Simulation summary

Crystal  Symmetry  Case  Theory  Remark  Result  measured
ordered Ga0.75Al0.25Sb0.25As0.75  Amm2, No. 38  -  r2SCAN  -  density 4.963 g/cm³; mean distance to the nearest neighbour 2.482 Å; lattice constant a 4.103 Å; lattice constant b 8.201 Å; lattice constant c 11.59 Å; mean distance from Sb to its 4 nearest neighbours 2.591 Å  -
BaAu2Sn  R-3m, No. 166  Cu at the Au position, 1 in 16  PET-OMAD-S (machine-learned potential)  -  substitution energy 0.60 eV  -
In3SbSe2  I4/mmm, No. 139  neutral missing Sb atom, 30-atom cell  r²SCAN+SOC  -  density of states within about 0.4 eV of the Fermi level 0.270 states/eV per atom  -
Au4Ag4GaSn  C2  -  WC  -  density of states within about 0.4 eV of the Fermi level 0.278 states/eV per atom  -
MgCN2  R-3m, No. 166  -  PBEsol  -  lattice constant a 3.261 Å; lattice constant c 14.15 Å  a = 3.273, c = 14.128 Å (powder X-ray diffraction)
Ti3In3Al2  P-62m, No. 189  (10-10) facet, 19.2 Å film  HSE12s  -  calculated band gap 0.00 eV  -
MnIr2Al4  R-3m  -  PBEsol  -  density of states within about 0.2 eV of the Fermi level 0.323 states/eV per atom; spin polarisation near the Fermi level -21.57 %; shear modulus (Hill average) 80.94 GPa; Young's modulus (Hill average) 209.6 GPa; elastic constant C11 305.3 GPa; elastic constant C12 136.4 GPa  -
ErAg2In  Fm-3m  (110) surface, 9.7 Å film  PBEsol  -  calculated band gap 0.00 eV  -
Ti5CuSb3  P63/mcm, No. 193  Pb at the Sb position, 1 in 12  r2SCAN  -  substitution energy 1.16 eV  -
ordered CaPbTe1.5S0.5  I4/mmm, No. 139  -  HSE06  doubtful: the cell and its end members may not have kept one structure  energy of mixing from CaPbTe2 and CaPbS2 in the P4/mmm structure 45.19 meV/atom  -
delta-Pd2Al3  -  Li at the Pd position, 1 in 18  rev-vdW-DF2  -  density of states within about 0.4 eV of the Fermi level 0.243 states/eV per atom  -
sodalite-type Ca4Al6O13  -  C at the Al position, 1 in 12  r²SCAN+D3(BJ)  -  substitution energy 7.84 eV  -
SnMoO4  I41md, No. 109  (110) facet, 4.7 Å film  r2SCAN  not the ground state  ionization energy 6.88 eV  -
Sr2MgCu3As4  P-4m2, No. 115  neutral missing As atom (site 1 of 3), 40-atom cell, from the pure elements  PBEsol  -  formation energy 0.93 eV  -
LiCdInSe3  Cm, No. 8  (010) facet, 10.5 Å film  r2SCAN  -  electron affinity 4.04 eV  -
CaBi2O4  C2/m  (001) surface, 18.3 Å film  r2SCAN  -  surface energy 0.26 J/m2  -